At the r2SCAN level, KTlGeCl6 (F-43m) (on the lattice of CsKGeCl6) shows a calculated lowest direct bandgap of 2.510 eV. At the HISS level, AuCuBr6 (R-3, No. 148) shows a calculated lowest direct bandgap of 0.994 eV and a directionally averaged hole effective mass (harmonic mean) of 0.809 m₀. At the PBEsol level, ordered Sc0.4In0.4Al0.2N (R3m, No. 160) (in the Sc2Ga2AlN5 lattice) shows a calculated lowest direct bandgap of 2.497 eV. Experimentally, PbSnO3 (Fd-3m) has a band gap of 2.8 eV (powder, UV-vis diffuse reflectance). At the HSE06 level, PbSnO3 (R-3, No. 148) shows a calculated lowest direct bandgap of 4.422 eV. According to MN15-L, LiCdInSe3 (Cm) has a calculated lowest direct bandgap of 1.678 eV. As measured, Mg0.5Zn0.5O (alloy, P63mc) has a band gap of 4.5 eV (film). At the PBEsol+D3(BJ) level, ordered Mg0.5Zn0.5O (P-4m2, No. 115) ((001) biaxial strain, ε = +2%) shows a calculated lowest direct bandgap of 1.701 eV. According to DSH+SOC, LaInF6 (Fm-3m, No. 225) ((001)-plane biaxial strain: +2%, cell clamped out of plane) has a calculated lowest direct bandgap of 12.54 eV. At the HSE06 level, Y2O2Se (P-3m1, No. 164) shows a calculated lowest direct bandgap of 3.432 eV.